We ran r2SCAN on Cd2Hg4Se5S in Cm, #8 and found that its average volume per atom is 28.7 Å³/atom. When CaAgAl4Ge2 in R-3m is calculated with PBEsol, the average volume per atom is 20.1 Å³/atom. When MgTiGa2 in P4/mmm, #123 is calculated with PBEsol, the average volume per atom is 15.9 Å³/atom. When GeSi3 in Cc (+3% uniaxial strain along [100]) is calculated with MS2, the average volume per atom is 19.0 Å³/atom. We ran mBEEF on BaRuAs in P4/nmm, #129 and found that its average volume per atom is 29.0 Å³/atom. When Ti2NAs in R3m, #160 is calculated with r2SCAN, the average volume per atom is 12.8 Å³/atom. We ran PET-OMat-S (machine-learned potential) on Mg2SeS in P4/mmm (1 + 1 superlattice) and found that its average volume per atom is 19.4 Å³/atom. When Ti3Si5 in P-62m, #189 is calculated with HSE06, the average volume per atom is 14.1 Å³/atom. When RuW2C2N in Amm2, #38 is calculated with PBEsol, the average volume per atom is 10.0 Å³/atom. When TaS2 in R-3m, #166 is calculated with r2SCAN+rVV10, the average volume per atom is 19.8 Å³/atom. In the lab, TaS2 (Fmm2) shows a volume of 35.06 Å³/atom (diffraction). We ran r2SCAN on KNa3H2O2Cl2 in Pm, #6 and found that its average volume per atom is 16.4 Å³/atom. We ran PBEsol on In2GaAl3Sb6 in P3m1, #156 and found that its average volume per atom is 30.8 Å³/atom. When MgCdS2 in I-42d is calculated with PBEsol, the average volume per atom is 23.6 Å³/atom. We ran r2SCAN on In4Al3P6Sb in Cm, #8 and found that its average volume per atom is 24.5 Å³/atom. We ran PET-MAD-S 1.6 (machine-learned potential) on Rb2NaInI2Cl2 in P2/m, #10 and found that its average volume per atom is 38.2 Å³/atom. We ran PET-OMat-S (machine-learned potential) on Nb2WTiC4 in Cm and found that its average volume per atom is 11.2 Å³/atom. We ran HSE06 on RuAl2 in Fddd (+1% biaxial strain in the (100) plane) and found that its average volume per atom is 13.8 Å³/atom. When Sn4STe3 in C2/m is calculated with MACE-MPA-0 (machine-learned potential), the average volume per atom is 30.7 Å³/atom. When Cd2Zn3Se3Te2 in R3m (-0.5% biaxial strain in the (11-20) plane) is calculated with PBEsol, the average volume per atom is 26.7 Å³/atom. When ReB2-type RuB2 in P63/mmc, #194 is calculated with PBEsol, the average volume per atom is 8.8 Å³/atom. Experimentally, RuB2 (Pmmn) has a volume of 8.97 Å³/atom (diffraction). We ran PBEsol on Sr2InO3Cl in P4/nmm, #129 and found that its average volume per atom is 17.1 Å³/atom. When VSnS2Se2 in P-3m1, #164 is calculated with BEEF-vdW, the average volume per atom is 24.3 Å³/atom. When Cs2CaCd2S4 in C2/m, #12 (+1.2% uniaxial strain along [100]) is calculated with PBEsol, the average volume per atom is 28.2 Å³/atom. We ran PET-OMat-S (machine-learned potential) on Sr4Cd in Pm-3m, #221 and found that its average volume per atom is 53.2 Å³/atom. We ran PBEsol on Ba3PtO4 in I4/mmm, #139 (+1% biaxial strain in the (001) plane) and found that its average volume per atom is 17.9 Å³/atom. When Ta5Ag in P2/m, #10 is calculated with EAM (force field), the average volume per atom is 18.2 Å³/atom. When Y2Sc2AlN5 in R3m, #160 (-1% uniaxial strain along [1-100]) is calculated with CAM-B3LYP+SOC, the average volume per atom is 12.0 Å³/atom. We ran r2SCAN on V2MoN3 in R32, #155 and found that its average volume per atom is 9.1 Å³/atom. When K2TlI3 in Immm is calculated with LDA, the average volume per atom is 39.8 Å³/atom. We ran r2SCAN+rVV10 on ordered WS0.5Se1.5 in P3m1, #156 and found that its average volume per atom is 20.0 Å³/atom. When Ca3SnPb2Se6 in C2/m is calculated with r2SCAN, the average volume per atom is 27.6 Å³/atom. We ran HSE06 on PdGaAl in F-43m and found that its average volume per atom is 17.2 Å³/atom.